DFT results

Ag2Ni3F8 (C2/m) by r2SCAN+U => Curie-Weiss temperature θ_CW 8.0 K
LiNiScF6 (No. 102) by r2SCAN+U => m_e* 6.70 m_0
Ra2YbAmO6 (No. 225) by r²SCAN => calculated energy band gap 0.54 eV
LaNb2Al4 (No. 139) by r²SCAN => NN Al–Al separation 2.71 angstrom, NN Nb–Nb separation 2.73 angstrom, nearest-neighbour La–Al distance 3.07 angstrom
LiSrGaP2 (C2/m) by r²SCAN => Sr quadrupolar coupling constant C_Q (absolute value) 41.5 MHz, highest NQR transition frequency for Sr 6.73 MHz, electric field gradient (EFG) V_zz at gallium nuclei -1.72 ×10²¹ V/m², EFG asymmetry parameter η at the Ga site 0.13, Ga quadrupolar coupling constant C_Q (absolute value) 7.10 MHz, highest NQR transition frequency for Ga 3.56 MHz
MgZr2Zn (No. 8) by r²SCAN => reflectance at a wavelength of 450 nm 53 %, reflectance at a wavelength of 550 nm 57 %, reflectance at a wavelength of 633 nm 57 %, reflectance at a wavelength of 650 nm 56 %
Fr2NaGa3F12 (No. 166) by r²SCAN => avg. Bader vol. (Fr) 41.0 Å3, avg. Bader vol. (Na) 7.9 Å3, avg. Bader vol. (Ga) 6.4 Å3, avg. Bader vol. (F) 14.8 Å3
TlBa4SbO8 (No. 65) by HSE => calculated minimum direct energy gap 3.74 eV, calculated band gap including spin-orbit coupling 3.27 eV, calculated direct gap E_g,dir with spin-orbit coupling included 3.73 eV
Gd3NbO4S3 (No. 33) by r²SCAN => m_e* 17.00 m_0
BaCu3Ti4O12 (No. 204) by r2SCAN+U => nearest-neighbour Cu–O distance 1.99 angstrom, nearest-neighbour Ti–O distance 1.99 angstrom, nearest-neighbour Ba–O distance 2.69 angstrom
TbFeGe2 (No. 11) by r²SCAN => 5d-projected local density of states at the Fermi level per eV per terbium atom 0.49, 3d-projected local density of states at the Fermi level per eV per iron atom 0.83, 4s-projected local density of states at the Fermi level per eV per germanium atom 0.033, 4p-projected local density of states at the Fermi level per eV per germanium atom 0.21
GaN (P42/mnm) by r²SCAN => electric field gradient (EFG) V_zz at gallium nuclei 5.50 ×10²¹ V/m², EFG asymmetry parameter η at the Ga site 0.29, Ga quadrupolar coupling constant C_Q (absolute value) 22.7 MHz, highest NQR transition frequency for Ga 11.5 MHz, electric field gradient (EFG) V_zz at nitrogen nuclei 0.44 ×10²¹ V/m², EFG asymmetry parameter η at the N site 0.80 [experimental value: GaN (P63mc): quadrupole coupling = 2.8 MHz (for Ga, for ⁶⁹Ga, by nuclear magnetic resonance, on a polycrystal)]